Computed values

ordered Mg₀.₇₅Zn₀.₂₅O (No. 221) was studied in DFT-HSE06, where its theoretical smallest valence-to-conduction band separation at the same k-point equals 5.37 eV.
Within DFT-HSE06, ordered InAs₀.₅P₀.₅ (No. 156) is found to have a theoretical smallest valence-to-conduction band separation at the same k-point of 0.88 eV.
Na₂AuSb (No. 63) was studied in DFT-HSE06, where its theoretical smallest valence-to-conduction band separation at the same k-point equals 0.72 eV.
BaAcCoNiC4 (P41) was studied in r2SCAN+rVV10, where its theoretical smallest valence-to-conduction band separation at the same k-point equals 0.66 eV.
Within DFT-HSE06, Sr₄Mg₈In₃Ga₃Al₂N₁₆ (No. 6) is found to have a theoretical smallest valence-to-conduction band separation at the same k-point of 2.58 eV.
BeZnP₄ (No. 20) was studied in r2SCANh, where its theoretical smallest valence-to-conduction band separation at the same k-point equals 2.20 eV and its mass per unit volume equals 3.05 g/cm³.
Within r2SCAN+U, SrCuPt₂O₆ (No. 65) is found to have a theoretical smallest valence-to-conduction band separation at the same k-point of 0.48 eV.
ScIn₂S₄ (No. 12) was studied in r2SCAN+rVV10, where its theoretical smallest valence-to-conduction band separation at the same k-point equals 0.98 eV.
ScSbS₃ (No. 62) was studied in r2SCANh, where its theoretical smallest valence-to-conduction band separation at the same k-point equals 2.23 eV, its theoretical SOC-corrected band gap equals 1.95 eV, its mass per unit volume equals 3.94 g/cm³ and its E_hull (compound itself excluded from the hull) equals 48 meV/atom.
Within DFT-HSE06, GaN (P3m1) is found to have a theoretical smallest valence-to-conduction band separation at the same k-point of 2.11 eV, a mass per unit volume of 6.02 g/cm³ and an E_hull (compound itself excluded from the hull) of 172 meV/atom. Experimentally, GaN (P63mc) has a band gap of 3.39 eV (300 K) and a density of 6.15 g/cm³ (298 K).
CuPt-ordered In₀.₅Ga₀.₅P was studied in DFT-HSE06, where its theoretical smallest valence-to-conduction band separation at the same k-point equals 1.49 eV. Experiment gives In0.5Ga0.5P (R3m) a band gap of 1.85 eV (CuPt-ordered, 298 K, ordered alloy, smallest gap observed).
wurtsalt ZnZrN₂ was studied in r2SCANh, where its theoretical smallest valence-to-conduction band separation at the same k-point equals 3.85 eV, its theoretical SOC-corrected band gap equals 3.17 eV, its mass per unit volume equals 6.27 g/cm³ and its E_hull (compound itself excluded from the hull) equals -60 meV/atom.
TlBaLaSi₃O₉ (No. 2) was studied in DFT-HSE06, where its theoretical smallest valence-to-conduction band separation at the same k-point equals 4.94 eV and its theoretical SOC-corrected band gap equals 4.71 eV.
Within DFT-HSE06, Rb₅AlO₄ (No. 61) is found to have a theoretical smallest valence-to-conduction band separation at the same k-point of 2.81 eV.
Within DFT-HSE06, NdBO₃ (neodymium borate) (No. 62) (remark: 4f levels left out) is found to have a theoretical smallest valence-to-conduction band separation at the same k-point of 6.38 eV.
CuBeGaSe₃ (No. 8) was studied in DFT-HSE06, where its theoretical smallest valence-to-conduction band separation at the same k-point equals 1.79 eV, its mass per unit volume equals 5.16 g/cm³ and its E_hull (compound itself excluded from the hull) equals 28 meV/atom.
InS (indium(II) sulfide) (No. 58) was studied in DFT-r2SCAN, where its theoretical smallest valence-to-conduction band separation at the same k-point equals 2.11 eV. In experiments on it, the smallest direct gap is 2.45 eV (single crystal, 290 K, electroreflectance).
K₂B₂OS₄ (No. 60) was studied in DFT-HSE06, where its theoretical smallest valence-to-conduction band separation at the same k-point equals 3.95 eV, its mass per unit volume equals 1.68 g/cm³ and its E_hull (compound itself excluded from the hull) equals 39 meV/atom.
MgGeN₂ (magnesium germanium nitride) (No. 122) was studied in r2SCAN+rVV10, where its theoretical smallest valence-to-conduction band separation at the same k-point equals 3.18 eV. Experimentally, MgGeN2 (Pna21) has a band gap of 4.28 eV (film, optical transmittance).
Within DFT-HSE06, Mg3InP3 (R3m) is found to have a theoretical smallest valence-to-conduction band separation at the same k-point of 1.85 eV, a theoretical SOC-corrected band gap of 1.82 eV, a mass per unit volume of 2.89 g/cm³ and an E_hull (compound itself excluded from the hull) of 57 meV/atom.
CaTiSiO₅ (calcium titanosilicate) (No. 15) was studied in HSE06+D3, where its theoretical smallest valence-to-conduction band separation at the same k-point equals 4.90 eV, its mass per unit volume equals 3.63 g/cm³ and its E_hull (compound itself excluded from the hull) equals -31 meV/atom. Experiment gives it a density of 3.5 g/cm³ (titanite).
ordered Sc₀.₂₅Ga₀.₇₅N (No. 186) was studied in DFT-HSE06, where its theoretical smallest valence-to-conduction band separation at the same k-point equals 3.65 eV, its theoretical SOC-corrected band gap equals 3.65 eV, its mass per unit volume equals 5.32 g/cm³ and its E_hull (compound itself excluded from the hull) equals 117 meV/atom.
Mg₂NbO₂F₃ (No. 10) was studied in DFT-HSE06, where its theoretical smallest valence-to-conduction band separation at the same k-point equals 2.21 eV.
SiC₃ (No. 62) was studied in DFT-r2SCAN, where its theoretical smallest valence-to-conduction band separation at the same k-point equals 1.31 eV.